Calculations on Ni3InGe2 in P6/mmm (compare: mixture) with GGA-PBEsol yield a volume calculated with the PBEsol functional of 14.57 Å^3/atom and a formation energy calculated with the PBEsol functional of -0.332 eV atom⁻¹. Experimentally, TaB2 (P6/mmm) has a volume of 8.98 Å³/atom (diffraction) and a formation enthalpy of -209.2 kJ/mol (298 K). With GGA-PBEsol, we obtain for hexagonal TaB2 (compare: mixture) a volume calculated with the PBEsol functional of 9.03 Å^3/atom and a formation energy calculated with the PBEsol functional of -0.716 eV atom⁻¹.